Simulation summary

compound; space group; case; functional; remark; result; observed
CoC₄N₂H₄Br₂; Cmmm, orthorhombic; -; rVV10; doubtful: it relaxed to a cell whose proportions differ from the given one's by over 8%; mean atomic volume 12.1 Å^3/atom; -
C₂N₂O₆S₂; C2/c, monoclinic; at 1.5 GPa; r²SCAN+D3(BJ)-ATM; -; conduction-band effective mass 3.50 m_e; -
Ag₆AlGaSr₄; Fmm2, orthorhombic; -; r²SCAN; -; mean atomic volume 26.4 Å^3/atom; -
carbon disulfide (CS₂); Cmce, orthorhombic; at 2 GPa; DFT-LDA; -; harmonic mean of the directional hole effective masses 0.727 m_e; -
Al₂Hf₆NP; C2/m, monoclinic; -; PET-OMat-S (machine-learned potential); -; mean atomic volume 18.3 Å^3/atom; -
CsNaLiSb; P21/m; -; GGA-PBEsol; -; conduction-band effective mass 0.18 m_e; -
Mn₅Ni; Amm2, orthorhombic; under uniaxial strain of +3% in the [010] direction; r²SCAN; -; mean atomic volume 10.5 Å^3/atom; -
InIr₄TlU₄; P4/m, tetragonal; +1.5% (001) biaxial strain; r²SCAN; -; total magnetic moment per atom 0.78 μB per atom; -
Ba₄Mg₃Zn; P4/mmm, tetragonal; +1.2% (001) biaxial strain; PET-MAD-S 1.6 (machine-learned potential); -; mean atomic volume 40.1 Å^3/atom; -
AuTiZn; I4mm, tetragonal; -; mTASK; -; total magnetic moment per atom 0.47 μB per atom; -
zinc hexafluorotitanate (ZnTiF₆); Fm3̄m, cubic; at 16 GPa; r²SCAN; -; mean atomic volume 13.0 Å^3/atom; -
Co₈Fe; I4/mmm, tetragonal; under uniaxial strain of +1.6% in the [100] direction, other dimensions fixed; PET-OMat-S (machine-learned potential); -; "E(ε) − E(0) 2.694 meV atom⁻¹; axial stress under uniaxial loading (tensile positive) 4.798 GPa"; -
S₂SeTeZn₄; P3m1, trigonal; under uniaxial strain of -1% in the [0001] direction; rev-vdW-DF2; doubtful: the gap is so narrow that the bands may be inverted; conduction-band effective mass 0.11 m_e; -
Mn3Cu11; C2/m; -; GGA-PBEsol; -; E_f 0.08 eV atom⁻¹; -
CoMn₂Ni₅; P3m1, trigonal; -; SevenNet-l3i5 (machine-learned potential); -; E_f 0.07 eV atom⁻¹; -
AgCrPd₂; P4/mmm, tetragonal; -; PET-OMat-S (machine-learned potential); -; incompressibility 125 GPa; -
AlAsIn₃P₃; Cm, monoclinic; -1.2% (010) biaxial strain; r²SCAN+D3(BJ); -; conduction-band effective mass 0.11 m_e; -
FeGa₄Mn₄Ni₄Ru₃; P4̄3m, cubic; under uniaxial strain of +0.75% in the [111] direction; CHGNet 0.3.0 (machine-learned potential); -; mean atomic volume 12.7 Å^3/atom; -
Mn₃Ti₂W; P4/mmm, tetragonal; -; GGA-PBEsol; -; mean atomic volume 12.8 Å^3/atom; -
C₁₀H₁₀FeN₄O₁₀; P1̄, triclinic; at 1.5 GPa; rev-vdW-DF2+SOC; -; "largest on-site spin moment 3.571 μB; maximum absolute m_orb over all atomic sites 0.157 μB"; -
Ag₃Zn₈; C2/m, monoclinic; -; HSE; -; electronic density of states near the Fermi level (within about 0.4 eV) 0.216 states/eV per atom; -
distrontium cuprate (Sr₂CuO₃); Immm, orthorhombic; +1.5% (100) biaxial strain; r²SCAN; -; mean atomic volume 14.9 Å^3/atom; unstrained Sr2CuO3 (Immm): volume 14.54 Å³/atom (diffraction)
CaIr₃NbTa; I4/mmm, tetragonal; -; PET-OMat-S (machine-learned potential); -; lowest Γ-point phonon frequency excluding acoustic modes (imaginary reported as negative) 50.21 cm-1; -
Cr₃Pb₃STe₅; Cm, monoclinic; -; PET-OMat-S (machine-learned potential); without LO-TO splitting; highest optical phonon frequency at Γ 234 cm-1; -